Computed values

With r2SCAN+D3(BJ)-ATM, we obtain for CaZnHf2O6 [#44] a mean clamped-ion dielectric constant of 4.320 and a polarization-averaged long-wavelength refractive index of 2.078.

Calculations on ordered AlSb0.625As0.375 [#146] with r2SCAN+D4 yield a volume per atom of 24 Å³ per atom.

With SevenNet-l3i5 (machine-learned potential), we obtain for CuInGeS4 [#82] (biaxially strained by +3% in the (100) plane, cell otherwise fixed) an energy difference ΔE with respect to the unstrained lattice of 10.56 meV atom⁻¹ and an average of the two in-plane principal stresses (tension taken as positive) of 2.316 GPa.

Calculations on OsRuP4 [#10] with PBEsol+DMFT yield a maximum long-time d-shell magnetic moment in the paramagnetic phase of 0.031 Bohr magnetons and a largest instantaneous d-electron local moment of 1.403 Bohr magnetons.

With HSE, we obtain for TiPtCoAl [#216] (remark: not the ground state; without LO-TO splitting) a highest Γ-point phonon frequency of 306 1/cm.

Calculations on ordered Fe5Si0.5Ge0.5 [#12] with HSE yield a magnetization M of 2.4 μ_B/atom.

Calculations on hcp titanium (uniaxially strained by -0.5% along [11-20]) with GFN1-xTB (tight binding) yield a volume per atom of 18 Å³ per atom. When unstrained Ti (P63/mmc) is measured, the volume is 17.66 Å³/atom (diffraction).

With Stillinger-Weber (force field), we obtain for ordered ZnSe0.25Te0.75 [#38] a softest optical mode frequency at q = 0 (negative if unstable) of 65.70 1/cm.

With HSE, we obtain for potassium lutetium sulfide (KLuS2) [#166] (lattice parameters set to KInS2 values) a calculated Eg of 3.2 eV. Experiment gives KLuS2 (R-3m) an optical gap of 4.03 eV (at room temperature, by photoluminescence excitation, on Eu-doped single-crystalline platelets).

With GGA-PBEsol, we obtain for RbNiPF6 [#143] an elastic stiffness c44 of 6.29 GPa, a largest atomic spin magnetic moment of 1.546 Bohr magnetons, a Poisson's ratio (Hill) of 0.333, a longitudinal sound speed in the polycrystalline material of 2.035 km s⁻¹, a polycrystalline transverse sound velocity of 1.018 km s⁻¹ and a Debye characteristic temperature from elastic data of 130.9 K.

With MS2, we obtain for RbYSeTe [R3m] an electron effective mass m* of 0.53 m0.

Calculations on Ca2Pd3Ge [#166] with r²SCAN yield an e-ph resistivity at 300 K (I ∥ ab) of 17.53 micro-ohm cm, a ρc (phonon-limited, 300 K) of 8.694 micro-ohm cm, a dimensionless electron–phonon coupling λel-ph of 0.192 and an electron mean free path λ (300 K) of 16.81 nm.

With AM05, we obtain for layered hexagonal MgMoN2 ((10-10) biaxial strain, ε = -1.5%) a volume per atom of 9 Å³ per atom. Measurements on unstrained MgMoN2 (P63/mmc) find a volume of 9.68 Å³/atom (298 K, diffraction).

With PET-MAD-S 1.6 (machine-learned potential), we obtain for ordered Mg0.5Zn0.5O [#186] (under 3 GPa) a volume per atom of 12 Å³ per atom.

Calculations on ordered HgTe0.25Se0.75 [#215] with optB88-vdW yield a volume per atom of 31 Å³ per atom.

Calculations on In6PSb5 [#21] (strained +4.5% in shear between [100] and [010]) with GGA-PBEsol yield a softest optical mode frequency at q = 0 (negative if unstable) of 36.33 1/cm.